DFT results

r2SCAN meta-GGA gives AgPt₃ (#65) a formation energy of -0.04 eV/atom. r2SCAN meta-GGA gives Co₅GaTi₆ (#71) a formation energy of -0.40 eV/atom. r²SCAN+U gives BaMgCoF7 (P21/c) a formation energy of -3.31 eV/atom. r2SCAN meta-GGA gives Sc4Mn4Si7 (I4/mmm) a formation energy of -0.61 eV/atom. r2SCAN meta-GGA predicts that In₂MnPd₃ (#123) has a formation energy of -0.54 eV/atom. r2SCAN meta-GGA predicts that La₂Pd₂Sn (#71) has a formation energy of -0.96 eV/atom. r2SCAN meta-GGA predicts that SrCuIn (C2/m) has a formation energy of -0.30 eV/atom. r2SCAN meta-GGA gives Co₃Ir₃Ta₂ (#47) a formation energy of -0.41 eV/atom. r2SCAN meta-GGA predicts that In₅Sn₆Sr₄ (#36) has a formation energy of -0.48 eV/atom. r²SCAN+rVV10 predicts that Cl₆CsCuZn₂ (#15) has a formation energy of -1.43 eV/atom. r²SCAN+rVV10 gives AuBi₄Rh (#15) a formation energy of -0.04 eV/atom. r2SCAN meta-GGA gives SrPd7Sb2P2 (C2/m) a formation energy of -0.55 eV/atom. r²SCAN+U gives MnO₁₂P₄ (#4) a formation energy of -2.21 eV/atom. r²SCAN+rVV10 predicts that CdCsSb (#129) has a formation energy of -0.54 eV/atom. r2SCAN meta-GGA predicts that Cs₂Cu₃F₁₂Hg (#12) has a formation energy of -2.09 eV/atom. r²SCAN+rVV10 predicts that LaSb₂Zr (#166) has a formation energy of -1.12 eV/atom. r2SCAN meta-GGA predicts that Al₇Ba₂Ga (#115) has a formation energy of -0.30 eV/atom. r²SCAN+rVV10 predicts that SSe (#70) has a formation energy of 0.13 eV/atom. r²SCAN+rVV10 predicts that CuMnTe₃ (#2) has a formation energy of -0.24 eV/atom. Experiment gives O4RbRe (I41/a) a formation enthalpy of -1.905 eV/atom (evaluated thermochemical data). r2SCAN meta-GGA gives O₄RbRe (#88) a formation energy of -2.05 eV/atom. r2SCAN meta-GGA gives La₃Ru₂Y (#12) a formation energy of -0.24 eV/atom. Experimentally, CuSeO3 (phase not stated) has a formation enthalpy of -386.9 kJ/mol (single crystal, 298.15 K, solution calorimetry). r²SCAN+U+rVV10 predicts that CuSeO3 (P21/m) has a formation energy of -0.83 eV/atom. r2SCAN meta-GGA predicts that CaCu2BS4 (I-42m) has a formation energy of -0.89 eV/atom. r2SCAN meta-GGA gives Tm3SbO7 (Cmcm) a formation energy of -3.32 eV/atom. r²SCAN+rVV10 predicts that Mn₂Ra₃S₆ (#139) has a formation energy of -1.70 eV/atom. r2SCAN meta-GGA gives La₂RuSn₄ (#38) a formation energy of -0.64 eV/atom. r²SCAN+rVV10 predicts that Br₆RbYZn (#149) has a formation energy of -1.70 eV/atom. r2SCAN meta-GGA predicts that Ag₂In₅Sr (#71) has a formation energy of -0.27 eV/atom. r2SCAN meta-GGA predicts that B₁₀CaO₁₉Pu₂ (#5) has a formation energy of -2.85 eV/atom. r2SCAN meta-GGA predicts that AgAu₃GaIn (#11) has a formation energy of -0.12 eV/atom. r2SCAN meta-GGA predicts that Al₅NbTi₆ (#65) has a formation energy of -0.36 eV/atom. r²SCAN+rVV10 predicts that Na2PtI6 (R-3) has a formation energy of -0.74 eV/atom.